compound, space group, case, theory, remark, maximum zone-center phonon frequency (no LO-TO splitting) [1/cm], expt.
HfTi3Sn2C6, P3m1, -, GGA-PBEsol, without LO-TO splitting, 736, -
Al2BiSbTe4, P2/m, -, r²SCAN, without LO-TO splitting, 226, -
gamma-FeSi2, -, under biaxial strain of +3.6% in the (001) plane, PET-OMat-S (machine-learned potential), without LO-TO splitting, 326, -
TaNbMoP3, R3, -, GGA-PBEsol, without LO-TO splitting, 396, -
ordered NbW0.5Mo1.5, Cmm2, -, PET-OMAD-S (machine-learned potential), without LO-TO splitting, 247, -
VIrAl2, P4/mmm, -, HSE, without LO-TO splitting, 402, -
MgSc3Ir2, P4/mmm, -, PET-MAD-S 1.6 (machine-learned potential), without LO-TO splitting, 313, -
MgHgGe2As3P, P1, -, r²SCAN, without LO-TO splitting, 363, -
AuSnSb2, Cmmm, -, PET-OMat-S (machine-learned potential), without LO-TO splitting, 131, -
CaGaAlTe4, P4/nbm, -, GGA-PBEsol, without LO-TO splitting, 321, -
NbNi4Ga, C2/m, -1% biaxial strain in the (010) plane, GGA-PBEsol, without LO-TO splitting, 313, -
RbKAlF5, Pmmm, +1.5% shear strain between [010] and [100], r²SCAN, without LO-TO splitting, 636, -
In3AlAs2Sb2, P3m1, "ε_[0001] = -1%, uniaxial", r²SCAN, without LO-TO splitting, 341, -
ordered ScTe0.5Se0.5, R3m, -, PET-OMat-S (machine-learned potential), without LO-TO splitting, 244, -
Bi2STeCl2, P3m1, -, PET-MAD-S 1.6+D3(BJ) (machine-learned potential), without LO-TO splitting, 253, -
PbBrI, R-3m, +2% biaxial strain in the (0001) plane, rVV10, without LO-TO splitting, 124, -
AlBN2, Pm, under biaxial strain of +3.6% in the (100) plane, rev-vdW-DF2, without LO-TO splitting, 1402, -
ScIr3Al2, P4/mmm, -, GGA-PBEsol, without LO-TO splitting, 414, -
TiNbZn2, P4/mmm, "ε_[100] = +1%, uniaxial", r²SCAN, without LO-TO splitting, 292, -
CaLiSn, I4/mmm, with the lattice vectors of CaLiBi, GGA-PBEsol, without LO-TO splitting, 347, -
VNi6Bi, P4/mmm, under biaxial strain of -2% in the (001) plane, SevenNet-0 (machine-learned potential), without LO-TO splitting, 264, -
NbS2, R-3m, -, HSE06+D3(BJ), without LO-TO splitting, 433, "NbS2 (3-layer polytype, R3m): highest zone-centre phonon = 450 cm⁻¹ (Raman spectroscopy)"
La3YBi4, Cmmm, strained +4.5% in shear between [100] and [001], PET-OMat-S (machine-learned potential), without LO-TO splitting, 144, -
InGa2AsSb2, P3m1, "ε_biax = -4.5% in the (10-10) plane, all other strains zero", r²SCAN, without LO-TO splitting, 246, -
Zr2MoRh, Fm-3m, -, HSE, without LO-TO splitting, 212, -
KLuO2, P63/mmc, -, MACE-MPA-0 (machine-learned potential), without LO-TO splitting, 518, -
LaOF, P4/nmm, with the lattice vectors of PrOF, GGA-PBEsol, without LO-TO splitting, 525, -
VReSb4, Cm, -, PET-OMAD-S (machine-learned potential), without LO-TO splitting, 271, -
KLaO2, R3m, -, GGA-PBEsol, without LO-TO splitting, 414, -
S, Cmcm, at 8 GPa, rVV10, without LO-TO splitting, 722, "S (orthorhombic (rhombic), Fddd) at ambient pressure: highest zone-centre phonon = 477 cm⁻¹ (100 K, Raman-active Ag internal mode, Raman scattering)"
Mo2SSe2Te, R3m, -, r²SCAN+D3(BJ), without LO-TO splitting, 431, -
Hf2N2S, Immm, -, GGA-PBEsol, without LO-TO splitting, 678, -